First-principles data

PET-OMat-S (machine-learned potential) gives La3IrPd2Sn3 in P-62m, #189 a Voigt–Reuss–Hill shear modulus of 37.53 GPa, a Young's modulus (Voigt–Reuss–Hill average) of 98.27 GPa, an elastic stiffness coefficient c11 of 132.6 GPa, an elastic stiffness coefficient c12 of 52.87 GPa, an elastic stiffness coefficient c13 of 69.81 GPa and an elastic stiffness coefficient c33 of 122.8 GPa.

MEAM (force field) predicts that PtCu4 in I4/m, #87 has a Voigt–Reuss–Hill shear modulus of 44.52 GPa, a Young's modulus (Voigt–Reuss–Hill average) of 122.0 GPa, an elastic stiffness coefficient c11 of 205.0 GPa, an elastic stiffness coefficient c12 of 122.8 GPa, an elastic stiffness coefficient c13 of 142.0 GPa and an elastic stiffness coefficient c33 of 181.7 GPa.

PET-OMat-S+D3(BJ) (machine-learned potential) gives Zr2Sn3Se10 in C2/m, #12 a Voigt–Reuss–Hill shear modulus of 19.12 GPa, a Young's modulus (Voigt–Reuss–Hill average) of 48.58 GPa and an isotropic Poisson ratio (VRH) of 0.271.

PET-OMat-S (machine-learned potential) predicts that MgRhNiIn in F-43m has a Voigt–Reuss–Hill shear modulus of 36.03 GPa, a Young's modulus (Voigt–Reuss–Hill average) of 98.38 GPa, an elastic stiffness coefficient c11 of 135.7 GPa, an elastic stiffness coefficient c12 of 114.9 GPa, an elastic stiffness coefficient c44 of 77.05 GPa and an isotropic Poisson ratio (VRH) of 0.365.

DFT (PBEsol) gives LiSc2BiO6 in R3 a Voigt–Reuss–Hill shear modulus of 56.28 GPa, a Young's modulus (Voigt–Reuss–Hill average) of 144.7 GPa, an elastic stiffness coefficient c11 of 206.4 GPa, an elastic stiffness coefficient c12 of 93.76 GPa and an elastic stiffness coefficient c13 of 63.18 GPa.

MACE-MPA-0 (machine-learned potential) predicts that TiNb3Co4Si4 in Pm, #6 has a Voigt–Reuss–Hill shear modulus of 55.06 GPa, a Young's modulus (Voigt–Reuss–Hill average) of 147.2 GPa, a frequency of the highest optical mode at Γ in the computed cell of 315.5 cm⁻¹, a ΔH_mix relative to NbCoSi (R-3m) and TiCoSi (R-3m) of 10.39 meV per atom, an isotropic Poisson ratio (VRH) of 0.337 and an isotropic aggregate VP of 5.982 km s⁻¹.

EAM (force field) predicts that FeNiCu2 in P4mm, #99 has a Voigt–Reuss–Hill shear modulus of 51.60 GPa, a Young's modulus (Voigt–Reuss–Hill average) of 137.6 GPa, an elastic stiffness coefficient c11 of 239.8 GPa, an elastic stiffness coefficient c12 of 55.94 GPa, an elastic stiffness coefficient c13 of 121.2 GPa and an elastic stiffness coefficient c33 of 164.3 GPa.

DFT (PBEsol) predicts that AgBiF4 in P4/mmm has a Voigt–Reuss–Hill shear modulus of 23.63 GPa, a Young's modulus (Voigt–Reuss–Hill average) of 64.51 GPa, an elastic stiffness coefficient c11 of 136.7 GPa, an elastic stiffness coefficient c12 of 69.05 GPa, an elastic stiffness coefficient c13 of 53.31 GPa and an elastic stiffness coefficient c33 of 103.9 GPa.

SevenNet-0 (machine-learned potential) predicts that Ba2Bi2O2Te3 in C2/m has a Voigt–Reuss–Hill shear modulus of 12.07 GPa, a Young's modulus (Voigt–Reuss–Hill average) of 31.29 GPa, an isotropic Poisson ratio (VRH) of 0.296, an isotropic aggregate VP of 2.532 km s⁻¹, a transverse sound velocity vt of the polycrystalline aggregate of 1.362 km s⁻¹ and an elastic Debye temperature θD of 143.5 K.

PET-OMat-S (machine-learned potential) predicts that Ru3Co2RhAl6 in Cmmm, #65 has a Voigt–Reuss–Hill shear modulus of 101.8 GPa, a Young's modulus (Voigt–Reuss–Hill average) of 257.9 GPa, a frequency of the highest optical mode at Γ in the computed cell of 368.1 cm⁻¹, a ΔH_mix relative to RuCoAl2 (P4/mmm) and RuRhAl2 (P4/mmm) of 7.903 meV per atom, an isotropic Poisson ratio (VRH) of 0.266 and an isotropic aggregate VP of 6.609 km s⁻¹.

MACE-MPA-0 (machine-learned potential) predicts that ThNp3O4Se4 in I4mm, #107 has a Voigt–Reuss–Hill shear modulus of 45.76 GPa, a Young's modulus (Voigt–Reuss–Hill average) of 118.3 GPa, a frequency of the highest optical mode at Γ in the computed cell of 478.4 cm⁻¹, a ΔH_mix relative to NpOSe (P4/nmm) and ThOSe (P4/nmm) of 27.15 meV per atom, an isotropic Poisson ratio (VRH) of 0.293 and an isotropic aggregate VP of 3.930 km s⁻¹.

AM05+U gives BaSrTiSnO6 in F-43m, #216 a Voigt–Reuss–Hill shear modulus of 100.6 GPa, a Young's modulus (Voigt–Reuss–Hill average) of 250.5 GPa, a frequency of the highest optical mode at Γ in the computed cell of 787.2 cm⁻¹, an isotropic Poisson ratio (VRH) of 0.245, an isotropic aggregate VP of 6.955 km s⁻¹ and a transverse sound velocity vt of the polycrystalline aggregate of 4.040 km s⁻¹.

PET-OMat-S (machine-learned potential) gives Cd3HgZn2Te6 in P3m1, #156 a Voigt–Reuss–Hill shear modulus of 14.91 GPa, a Young's modulus (Voigt–Reuss–Hill average) of 39.32 GPa, an elastic stiffness coefficient c11 of 58.81 GPa, an elastic stiffness coefficient c12 of 25.73 GPa, an elastic stiffness coefficient c13 of 22.46 GPa and an elastic stiffness coefficient c33 of 66.34 GPa.

PET-MAD-S 1.6 (machine-learned potential) predicts that Ti2CAs in P6_3/mmc, #194 has a Voigt–Reuss–Hill shear modulus of 125.8 GPa, a Young's modulus (Voigt–Reuss–Hill average) of 298.0 GPa, an elastic stiffness coefficient c11 of 285.2 GPa, an elastic stiffness coefficient c12 of 75.63 GPa, an elastic stiffness coefficient c13 of 94.05 GPa and an elastic stiffness coefficient c33 of 325.4 GPa.

PET-MAD-S 1.6 (machine-learned potential) predicts that NaCa3Ta4N8 in R-3m, #166 has a Voigt–Reuss–Hill shear modulus of 133.1 GPa, a Young's modulus (Voigt–Reuss–Hill average) of 325.8 GPa, an elastic stiffness coefficient c11 of 417.8 GPa, an elastic stiffness coefficient c12 of 115.7 GPa, an elastic stiffness coefficient c13 of 91.24 GPa and an elastic stiffness coefficient c33 of 350.5 GPa.

MACE-MPA-0 (machine-learned potential) predicts that CaY3Bi4 in P2/c, #13 has a Voigt–Reuss–Hill shear modulus of 19.00 GPa, a Young's modulus (Voigt–Reuss–Hill average) of 49.39 GPa, an isotropic Poisson ratio (VRH) of 0.300, an isotropic aggregate VP of 3.022 km s⁻¹, a transverse sound velocity vt of the polycrystalline aggregate of 1.616 km s⁻¹ and an elastic Debye temperature θD of 168.2 K.

SevenNet-l3i5 (machine-learned potential) gives Sr2AgZn in P4/mmm, #123 a Voigt–Reuss–Hill shear modulus of 14.15 GPa, a Young's modulus (Voigt–Reuss–Hill average) of 35.25 GPa, an elastic stiffness coefficient c11 of 42.99 GPa, an elastic stiffness coefficient c12 of 12.97 GPa, an elastic stiffness coefficient c13 of 13.30 GPa and an elastic stiffness coefficient c33 of 42.93 GPa.

PET-OMAD-S (machine-learned potential) gives VW2Si6 in C222 a Voigt–Reuss–Hill shear modulus of 138.8 GPa, a Young's modulus (Voigt–Reuss–Hill average) of 339.1 GPa, an isotropic Poisson ratio (VRH) of 0.222, an isotropic aggregate VP of 6.835 km s⁻¹, a transverse sound velocity vt of the polycrystalline aggregate of 4.087 km s⁻¹ and an elastic Debye temperature θD of 572.1 K.

DFT (PBEsol) gives InAlBP3 in Cm a Voigt–Reuss–Hill shear modulus of 53.99 GPa, a Young's modulus (Voigt–Reuss–Hill average) of 136.1 GPa, an isotropic Poisson ratio (VRH) of 0.260, an isotropic aggregate VP of 6.714 km s⁻¹, a transverse sound velocity vt of the polycrystalline aggregate of 3.823 km s⁻¹ and an elastic Debye temperature θD of 479.3 K.

MACE-MPA-0 (machine-learned potential) predicts that VMn2Co in Fm-3m, #225 has a Voigt–Reuss–Hill shear modulus of 63.66 GPa, a Young's modulus (Voigt–Reuss–Hill average) of 156.4 GPa, an elastic stiffness coefficient c11 of 158.8 GPa, an elastic stiffness coefficient c12 of 64.62 GPa, an elastic stiffness coefficient c44 of 77.90 GPa and an isotropic Poisson ratio (VRH) of 0.229.

MACE-MPA-0 (machine-learned potential) predicts that CuCoCl3Br in P1 has a Voigt–Reuss–Hill shear modulus of 3.67 GPa, a Young's modulus (Voigt–Reuss–Hill average) of 9.10 GPa, an isotropic Poisson ratio (VRH) of 0.240, an isotropic aggregate VP of 1.931 km s⁻¹, a transverse sound velocity vt of the polycrystalline aggregate of 1.130 km s⁻¹ and an elastic Debye temperature θD of 120.4 K.

In the lab, KTaO3 (Pm-3m) shows a shear modulus of 124 GPa, a Young's modulus of 316 GPa, a C11 of 434.4 GPa (cubic perovskite, single crystal, Brillouin scattering), a C12 of 102.7 GPa (cubic perovskite, single crystal, Brillouin scattering), a C44 of 107.1 GPa and a Poisson's ratio of 0.27. r2SCAN meta-GGA predicts that KTaO3 in Pm-3m has a Voigt–Reuss–Hill shear modulus of 134.9 GPa, a Young's modulus (Voigt–Reuss–Hill average) of 333.3 GPa, an elastic stiffness coefficient c11 of 462.5 GPa, an elastic stiffness coefficient c12 of 83.84 GPa, an elastic stiffness coefficient c44 of 107.2 GPa and an isotropic Poisson ratio (VRH) of 0.235.

PET-OMat-S (machine-learned potential) gives Hf2NiC in Cmcm a Voigt–Reuss–Hill shear modulus of 92.01 GPa, a Young's modulus (Voigt–Reuss–Hill average) of 235.7 GPa, an isotropic Poisson ratio (VRH) of 0.281, an isotropic aggregate VP of 4.963 km s⁻¹, a transverse sound velocity vt of the polycrystalline aggregate of 2.741 km s⁻¹ and an elastic Debye temperature θD of 372.9 K.

PBEsol+D3(BJ) gives CaSnSeS in I-4m2, #119 a Voigt–Reuss–Hill shear modulus of 32.41 GPa, a Young's modulus (Voigt–Reuss–Hill average) of 83.00 GPa, a frequency of the highest optical mode at Γ in the computed cell of 250.2 cm⁻¹, a ΔH_mix relative to CaSnS2 (P4/mmm) and CaSnSe2 (P4/mmm) of 9.702 meV per atom, an isotropic Poisson ratio (VRH) of 0.280 and an isotropic aggregate VP of 4.769 km s⁻¹.